DFT results

* IrAg7 (Fm-3m), -1.5% biaxial strain in the (001) plane: DFT-r2SCAN cell volume per atom 16.6 Å3/atom
* orthorhombic PtAu5 (Cmmm), -3.6% (100) biaxial strain: rMS-RPBEl cell volume per atom 16.4 Å3/atom
* tetragonal MoCuAl (I4mm): DFT-PBEsol cell volume per atom 13.7 Å3/atom
* rhombohedral In2Al5P7 (R3m): DFT-r2SCAN cell volume per atom 21.9 Å3/atom
* monoclinic Sc4HfTiIr6 (C2/m), -1% (100) biaxial strain: HSEsol cell volume per atom 15.8 Å3/atom
* tetragonal ScIrGa5 (P4/mmm): DFT-PBEsol cell volume per atom 16.8 Å3/atom
* pyrite-type germanium(IV) oxide: DFT (LDA) cell volume per atom 8.5 Å3/atom; vs expt.: GeO2 (P42/mnm): volume 9.22 Å³/atom (diffraction)
* CsLiPdF6 (P312): DFT-PBEsol cell volume per atom 17.5 Å3/atom
* tetragonal GeSi (I4/mmm): PET-OMAD-S (machine-learned potential) cell volume per atom 17.3 Å3/atom
* monoclinic YScIn2N4 (P2/m): vdW-DF-C09 cell volume per atom 12.8 Å3/atom
* monoclinic Hf2GePtS8 (C2/m): DFT-r2SCAN cell volume per atom 21.5 Å3/atom
* orthorhombic La2In2O2Se3S (Pmc2_1): SevenNet-0 (machine-learned potential) cell volume per atom 21.8 Å3/atom
* TiPt6Pd (P4/mmm): DFT-r2SCAN cell volume per atom 15.1 Å3/atom
* monoclinic Nb4AsP3 (C2): PET-OMAD-S (machine-learned potential) cell volume per atom 16.0 Å3/atom
* trigonal HfMo4Se9Te (P3m1): rVV10 cell volume per atom 22.4 Å3/atom
* NiCuIn (Imma): SevenNet-0 (machine-learned potential) cell volume per atom 16.7 Å3/atom
* Mo2Co3Ni (P-6m2): HSE12 (remark: doubtful) cell volume per atom 13.6 Å3/atom
* orthorhombic VWIr2 (Cmmm): DFT (LDA) cell volume per atom 13.9 Å3/atom
* orthorhombic ZrTi3N2 (Imma), under 2 GPa: DFT-r2SCAN cell volume per atom 13.1 Å3/atom
* triclinic NaAgHgSiSeTe3 (P1): DFT-PBEsol cell volume per atom 29.2 Å3/atom
* cubic PdCd (Pm-3m): DFT-PBEsol cell volume per atom 16.5 Å3/atom; vs expt.: PdCd (P4/mmm): volume 16.64 Å³/atom (diffraction)
* rhombohedral Cd4SSeTe2 (R3m), -1% (0001) biaxial strain: DFT (LDA) cell volume per atom 29.3 Å3/atom
* antiperovskite Mg3NAs (Pm-3m): rSCAN cell volume per atom 14.9 Å3/atom
* Al3PNSb (P3m1): DFT-HSE06 cell volume per atom 19.3 Å3/atom
* Nb2VN3 (Amm2): SevenNet-0 (machine-learned potential) cell volume per atom 10.5 Å3/atom
* tetragonal Cd2STe (I4_1/amd): LAK cell volume per atom 25.8 Å3/atom
* tetragonal Hf2GaSb3 (P-4m2), under 1.5 GPa: PET-MAD-S 1.6 (machine-learned potential) cell volume per atom 21.9 Å3/atom
* tetragonal TaPd3Si2 (P4/mmm): r²SCAN+D3(BJ)-ATM cell volume per atom 14.5 Å3/atom
* monoclinic Fr2In2I3Br (Pm): DFT-PBEsol cell volume per atom 46.7 Å3/atom
* tetragonal CGSe (CuGaSe2) (I-42m): DFT-r2SCAN cell volume per atom 23.9 Å3/atom; vs expt.: CuGaSe2 (I-42d): volume 21.76 Å³/atom (293 K, diffraction)
* trigonal potassium tellurate(IV) (K2TeO3) (P321): MACE-MPA-0 (machine-learned potential) cell volume per atom 21.4 Å3/atom; vs expt.: K2TeO3 (P-3): volume 20.11 Å³/atom (diffraction)
* rhombohedral CIN (R3m), under 1 GPa: DFT (LDA) cell volume per atom 20.9 Å3/atom